DFT results

Sr2Ag2AsPO8 [Amm2], +2% uniaxial strain along [010] / DFT-PBEsol / average volume per atom 14.5 Å³/atom
V2ZrN [Cmmm, no. 65] / HISS / average volume per atom 13.0 Å³/atom
Al3BN2Sb2 [Cm] / DFT-PBEsol / average volume per atom 15.9 Å³/atom
lonsdaleite germanium / DFT-r2SCAN / average volume per atom 22.8 Å³/atom [measured: Ge (Fd-3m): volume = 22.63 Å³/atom (diffraction)]
Hf2Sn [Cmmm], +1% biaxial strain in the (100) plane / DFT-HSE06 / average volume per atom 21.8 Å³/atom
LiBaSrCuO4 [Pmmm, no. 47] / DFT-r2SCAN / average volume per atom 14.2 Å³/atom
ramsdellite titanium dioxide / DFT-r2SCAN / average volume per atom 11.3 Å³/atom [measured: volume = 11.43 Å³/atom (diffraction)]
AlB2P3 [P3m1, no. 156] / DFT-PBEsol / average volume per atom 14.2 Å³/atom
InGaPSb [Pmm2] / HSE12s / average volume per atom 27.0 Å³/atom
WPd2 [Immm] / DFT-HSE06 / average volume per atom 14.7 Å³/atom
Ti2GaN [R3m, no. 160] / DFT (LDA) / average volume per atom 12.4 Å³/atom
Cs2SiCl5I [I4mm] / DFT-PBEsol / average volume per atom 31.4 Å³/atom
vanadium tetraphosphide [C2/c, no. 15], biaxial ε_∥ = -1.6%, (100) plane / DFT-r2SCAN / average volume per atom 15.4 Å³/atom
Cd5SeTe4 [R3m, no. 160], biaxial ε_∥ = -2%, (0001) plane / DFT-PBEsol / average volume per atom 32.2 Å³/atom
Fr2WOCl5 [I4mm], +1% biaxial strain in the (001) plane / DFT-HSE06 / average volume per atom 33.2 Å³/atom
Pt4AgTi4Cu [Pmm2] / EAM (force field) / average volume per atom 15.8 Å³/atom